Simulation summary

1. Hf₂VNiSi₄ (Pmm2): r²SCAN ΔH_f -0.34 eV per atom
2. WVSTe3 (P3m1), no spin: rev-vdW-DF2 DOS near E_F (about ±0.4 eV) 0.539 states/eV per atom, energy difference E − E_FM (reference initialized as FM) 40.60 meV per V atom
3. RuZrNbN2 (R3m): r²SCAN mass density 8.344 g/cm3, mean nearest-neighbor separation 2.142 angstrom, cell parameter a 3.135 angstrom, c-axis lattice parameter 21.98 angstrom, average distance from the Ru site to its 3 nearest neighbors 2.019 angstrom
4. Ba₂Ni₃P₃ (Immm): r²SCAN mass density 5.405 g/cm3, mean nearest-neighbor separation 2.449 angstrom, cell parameter a 4.026 angstrom, b-axis lattice constant 4.039 angstrom, c-axis lattice parameter 41.09 angstrom, first-shell ⟨d⟩ at the Ni site 2.319 angstrom
5. CoPdB2 (P21/c), +2% uniaxial strain along [010]: PBEsol+DMFT computed E_g 0.00 eV
6. Ni₂Cu₇Sn₃ (Imm2): r²SCAN computed E_g 0.00 eV
7. In5AlP3Sb3 (P3m1): r²SCAN volume 29.4 Å^3/atom
8. LaAuO₂ (Pnnm), +1.5% (010) biaxial strain, out-of-plane dimension fixed: MN12-SX computed direct band gap 3.533 eV
9. Cu2CoAl4 (P4/mmm): rev-vdW-DF2 volume 13.8 Å^3/atom
10. K₂NaLaF₆ (I4/m), biaxial ε_∥ = +1.5%, (001) plane: SevenNet-l3i5 (machine-learned potential) volume 19.1 Å^3/atom
11. β-Ge3N4 (P63/m), +2% biaxial strain in the (11-20) plane: HSE06 c-axis lattice parameter 3.136 angstrom, mass density 5.181 g/cm3, mean nearest-neighbor separation 1.841 angstrom, min. Ge–1NN distance 1.834 angstrom, maximum first-shell Ge–neighbour separation r_max 1.860 angstrom, (112̄0) out-of-plane strain -1.598 %; vs observed: unstrained Ge3N4 (phase not stated): density 5.2 g/cm³; unstrained Ge3N4 (β, P63/m): a = 8.028, c = 3.077 Å
12. Zr₃Ru₃Ge₂Si (P6̄2m): r²SCAN DOS near E_F (about ±0.2 eV) 0.415 states/eV per atom
13. GaAl₃BP₅ (R3m), +1% (101̄0) biaxial strain, out-of-plane dimension fixed: PBEsol electron effective mass 0.21 m0
14. CaCoNiSi₂ (Imma): SCAN (remark: doubtful: it includes the strain energy of another functional's geometry) total energy with respect to the I4̄m2-ordered phase -12.16 meV/atom
15. MgMnBr₆ (P312): PBEsol volume 24.8 Å^3/atom
16. FeCo₃ (Pmmn): PBEsol (remark: doubtful: the run may have ended in a false, metastable or unconverged electronic or spin state) ΔH_f 0.08 eV per atom
17. Ge₂TeSe₆ (C2/m): r²SCAN DOS near E_F (about ±0.2 eV) 0.140 states/eV per atom
18. MgCu₂SiS₄ (I4̄2m): LDA C13 76.72 GPa, C33 108.0 GPa, C44 39.58 GPa, Poisson's ratio from the Hill-averaged bulk and shear moduli 0.353, isotropic aggregate V_P 6.071 km/s, aggregate shear-wave velocity V_S 2.891 km/s
19. Y₂Sc₃GaN₆ (Pm): PBEsol (remark: doubtful: the gap is so narrow that the bands may be inverted) electron effective mass 0.19 m0
20. KFeO3 (Pm-3m), on the lattice of KOsO3: PET-OMat-S (machine-learned potential) Hill-averaged shear modulus G_H 60.32 GPa, E_VRH 148.2 GPa, C11 190.4 GPa, C12 41.46 GPa, C44 52.39 GPa, Poisson's ratio from the Hill-averaged bulk and shear moduli 0.229
21. Ti₄AuAsC₂ (P6̄m2): r²SCAN mass density 7.435 g/cm3, mean nearest-neighbor separation 2.291 angstrom, cell parameter a 3.137 angstrom, c-axis lattice parameter 12.77 angstrom, average distance from the C site to its 6 nearest neighbors 2.145 angstrom
22. SnHg₂Zn₃S₆ (C2): HSE06 computed E_g 0.00 eV
23. Ta₂VFe₃ (R3̄m), parallel spin alignment: PBEsol (remark: doubtful) magnetization M 0.35 μB/atom
24. NbB₃ (R3̄m): PET-OMat-S (machine-learned potential) ΔH_f -0.40 eV per atom
25. CsRb₂Au₃Sb₂ (R3̄m): PBEsol aggregate shear-wave velocity V_S 1.142 km/s, θ_D^el 118.6 K
26. C₄H₁₆Cl₆N₂Pt (Immm), under an applied pressure of 4 GPa: r²SCAN+D3(BJ) computed E_g 2.15 eV
27. SrGe₂Te₃ (P3̄m1): OFR2 ΔH_f -0.57 eV per atom
28. MgVO₂ (C2/m): PBEsol volume 9.3 Å^3/atom
29. Pd2Cu7Sn3 (P3m1): TM (remark: doubtful: it includes the strain energy of another functional's geometry) ΔH_f -0.17 eV per atom
30. Li₂CdSiSe₄ (I4̄2m): PBEsol C13 28.88 GPa, C33 44.24 GPa, C44 15.27 GPa, Poisson's ratio from the Hill-averaged bulk and shear moduli 0.330, isotropic aggregate V_P 3.714 km/s, aggregate shear-wave velocity V_S 1.872 km/s
31. sodium niobate (Pm3̄m): AFQMC volume 12.2 Å^3/atom; vs observed: volume 12.24 Å³/atom (diffraction)
32. Hg₄AgAl₃ (P4/mmm): PBEsol ΔH_f 0.10 eV per atom